DFT results

Within r²SCAN, Sr₅VSb₄ in C2 is found to have a calculated direct band gap of 0.32 eV. Within DD-r2SCANH with spin-orbit coupling, TeO₃ in Fddd is found to have a calculated band-gap energy of 5.41 eV. In experiments on TeO3 (R-3c), the band gap is 3.1 eV (reanalysis of a published diffuse reflectance spectrum).